Calculated properties

| Crystal | Space group | Theory | Atomic volume [Å³/atom] | lab value |
|---|---|---|---|---|
| Rb6Sn2S7 | P212121 | r2SCAN+rVV10 | 32.7 | - |
| K2Be(C2O4)2 | Pnma | DFT (r2SCAN) | 13.1 | volume 13.14 Å³/atom (diffraction) |
| SrBiO3 | R-3c | DFT (r2SCAN) | 15.6 | SrBiO3 (P21/c): volume 15.38 Å³/atom (diffraction) |
| PtAu5 | C2/m | DFT (r2SCAN) | 17.1 | - |